Computed values

| Compound | Space group | Case | experiment | Method | Remark | Result |
|---|---|---|---|---|---|---|
| LiNi<sub>2</sub>MnO<sub>6</sub> | C2, no. 5 | - | - | r²SCAN+U | - | largest atomic moment 2.59 μB; magnetisation 0.00 T; lead of parallel spins over the best other order -12 meV per magnetic atom |
| Ca<sub>5</sub>Sb<sub>4</sub> | Cmce, no. 64 | - | - | r²SCAN+rVV10 | - | volume 30.2 Å³/atom |
| P<sub>2</sub>S<sub>2</sub>I<sub>4</sub> | C2/m, no. 12 | - | - | optB86b-vdW | - | density 3.88 g/cm³; energy above competing phases 42 meV/atom |
| NiRh2S4 | Fd-3m | - | - | r2SCAN | - | density 5.75 g/cm³; energy above competing phases -3 meV/atom; cohesive energy 4.50 eV/atom; states at Fermi level 0.50 per eV per atom |
| O3-type KCrO<sub>2</sub> | - | - | volume = 11.97 Å³/atom (diffraction) | HSE06 | - | volume 11.9 Å³/atom |
| FeO(OH) | P2<sub>1</sub>3, no. 198 | - | - | a study of an altermagnet's splitting in HSE06 (with r²SCAN's k-mesh correction) | - | mean altermagnetic splitting in HSE06 0.053 eV |
| YP3O9 | C2221 | - | - | an optimally tuned hybrid with spin-orbit coupling | - | calculated band gap 9.83 eV |
| FeRhAs | Pnma, no. 62 | - | - | r2SCAN | - | calculated band gap 0.00 eV |
| LuWOs<sub>2</sub> | Pm-3m, no. 221 | - | - | r2SCAN | - | net magnetic moment 0.00 μB/atom |
| Cs<sub>2</sub>Fe<sub>4</sub>O<sub>9</sub> | P-3m1, no. 164 | - | - | r²SCAN+U | - | volume 17.1 Å³/atom |
| NpIr<sub>2</sub>Si<sub>2</sub> | P4/nmm, no. 129 | - | - | r2SCAN | - | density 13.32 g/cm³; cohesive energy 6.62 eV/atom; states at Fermi level 0.494 per eV per atom |
| ullmannite-type NiSbSe | - | - | volume = 18.79 Å³/atom (diffraction) | r2SCAN | - | volume 18.9 Å³/atom |
| Ba<sub>9</sub>Sr<sub>40</sub>Zn<sub>26</sub> | P2/m, no. 10 | - | - | r2SCAN | the magnetic order is undecided | net magnetic moment 0.01 μB/atom |
| TlCu4Br5 | I-4 | - | - | r²SCAN+rVV10 | - | density 5.64 g/cm³; cohesive energy 3.02 eV/atom |
| Ca<sub>3</sub>Ti<sub>2</sub>Ir<sub>2</sub>O<sub>12</sub> | P1, no. 1 | - | - | r²SCAN+rVV10 | - | net magnetic moment 0.21 μB/atom |
| BaCa<sub>2</sub>I<sub>3</sub>Br<sub>3</sub> | P2/m, no. 10 | - | - | PBE | - | net magnetic moment 0.00 μB/atom |
| TaOsIr | Pnma, no. 62 | - | - | PBE | - | volume 15.5 Å³/atom |
| CsLiHgSe2 | I-4m2 | - | - | r²SCAN+rVV10 | - | volume 27.9 Å³/atom |
| Hg<sub>4</sub>SeS<sub>3</sub> | Pm, no. 6 | gap: HSE06, wavelength: 589, thickness: 500 | - | PBE with spin-orbit coupling, by independent particles and with the shift to HSE06's gap | - | electronic permittivity by independent particles with spin-orbit coupling 7.36 |
| Hg<sub>3</sub>(AsO<sub>4</sub>)I | P2<sub>1</sub>, no. 4 | - | - | HSE06+D3 | - | calculated least direct gap 2.38 eV; density 9.25 g/cm³; energy above competing phases 24 meV/atom |
| KFeO<sub>2</sub> | Pna2<sub>1</sub>, no. 33 | - | KFeO2 (Pbca): formation enthalpy = -691 kJ/mol (298 K, thermochemical tables) | PBE | - | formation energy -1.53 eV/atom |
| Sm<sub>2</sub>Mg<sub>3</sub>Zn | R-3m, no. 166 | - | - | r2SCAN | - | volume 24.4 Å³/atom |
| manganosite (MnO) | - | - | formation enthalpy = -385 kJ/mol (298 K) | r²SCAN+rVV10 | - | formation energy -1.92 eV/atom |
| Si2ON2 | Cmc21 | - | shear modulus = 100 GPa (ceramic, 99.6% dense), Young's modulus = 230 GPa (ceramic, extrapolated to zero porosity, MgO additive, ultrasonic phase comparison) | r2SCAN | - | shear modulus 101.8 GPa; Young's modulus 244 GPa |
| LiCdF<sub>3</sub> | R3c, no. 161 | - | - | r²SCAN+D4 | - | formation energy -2.74 eV/atom |
| Rh<sub>3</sub>Pd<sub>3</sub>SbAs<sub>2</sub> | P-62m, no. 189 | - | - | r2SCAN | - | formation energy -0.45 eV/atom |
| MnNi<sub>2</sub>Be<sub>2</sub> | P4/mmm, no. 123 | pair: Mn Ni | - | a learned potential | - | cost of the cheapest exchange of two atoms by a learned potential, in cells that it relaxed and DFT didn't -0.52 eV; height of the lowest other order in the smallest cells, or in any if it lies clearly below the crystal, by a learned potential, in cells that it relaxed and DFT didn't -47 meV per atom |
| UMgOs2 | Fm-3m | - | - | PBE | - | formation energy 0.06 eV/atom |
| BaAtI | P4/nmm, no. 129 | - | - | r²SCAN+rVV10 | - | net magnetic moment 0.00 μB/atom |
| CsHf<sub>2</sub>Se<sub>6</sub> | Immm, no. 71 | - | - | r2SCAN | - | calculated band gap 0.00 eV |
| CuCr2F8 | P21/c | - | - | r²SCAN+U | - | calculated least direct gap 1.99 eV |
| Be<sub>2</sub>BPS<sub>6</sub> | C2, no. 5 | - | - | HSEsol | - | calculated band gap 2.40 eV |